Mo₃S₄Se₂ in P3m1 / HISS / computed band gap 0.00 eV
Cd2Zn4S3Se3 in P3m1, +1% biaxial strain in the (10-10) plane / DFT-LDA / computed band gap 0.50 eV
K2NiF4-type C2S, [110] axis strained uniaxially by +1.6% / HSE06 hybrid DFT / computed band gap 6.18 eV
ZrNiCuZn in F-43m, at the lattice parameters of TiNiCuZn / HSE06 hybrid DFT / computed band gap 0.00 eV
Mg₂B₂C in C2/m / HSE06 hybrid DFT (remark: doubtful) / computed band gap 0.00 eV
Ba₂HfS₄ in I4/mmm / HSE06 hybrid DFT / computed band gap 1.44 eV
WSTe in P-3m1 / HSE06+D3(BJ) / computed band gap 0.77 eV
In2B3P2Sb3 in Imm2 / SCAN+rVV10 / computed band gap 0.00 eV
Ti₃Mg₂ in R-3m, -1.6% isotropic strain within the (0001) plane / LDA (VWN) / computed band gap 0.00 eV
NbSiAs in P4/nmm, -3% isotropic strain within the (110) plane / DFT (PBEsol) / computed band gap 0.00 eV [measured: unstrained NbSiAs (P4/nmm): band gap 0 eV (a metal, no gap)]
MoCd₄ in Im-3m, at the lattice parameters of MoIn₄ / HSE06 hybrid DFT / computed band gap 0.00 eV
CuAgGeS₂Te in P1 / SG4 / computed band gap 0.23 eV
ScTaP₂ in P4/mmm / HSE06 hybrid DFT / computed band gap 0.00 eV
lime (calcia), +1.6% uniaxial deformation along [110], cell otherwise fixed / rev-vdW-DF2 / computed band gap 3.63 eV [measured: unstrained CaO (Fm-3m): optical gap 6.9 eV (at an unstated temperature)]
CaTaNO₂ in P4mm / WC / computed band gap 1.41 eV [measured: CaTaNO2 (perovskite, Pnma): optical gap 2.4 eV (powder, 298 K, diffuse reflectance onset)]
Ni₃Co in Pm-3m, at the lattice parameters of Ni₃Sn / HSE06 hybrid DFT / computed band gap 0.00 eV
ScTaC₂ in R-3m / HSE12 / computed band gap 0.00 eV
face-centered cubic elemental silver, +1.5% isotropic strain within the (110) plane / v2-sregTM / computed band gap 0.00 eV [measured: unstrained Ag (Fm-3m): band gap 0 eV (a metal, no gap)]
pyroxene-type BiGaO₃ / DFT-LDA / computed band gap 1.88 eV
ordered Al₀.₅Ga₀.₅Se₂ in P1 / DFT-LDA / computed band gap 0.57 eV
Mn₄TlAl in Cmmm / HSE06 hybrid DFT / computed band gap 0.00 eV
rocksalt cadmium(II) sulfide / HISS / computed band gap 1.69 eV [measured: CdS (P63mc): band gap 2.4 eV (bulk)]
Pb2In2O5 in P4/mmm / DD-PBE0+SOC / computed band gap 1.61 eV
CsRbLa2O4 in P-6m2, +1.5% biaxial strain in the (0001) plane / revM11 / computed band gap 9.61 eV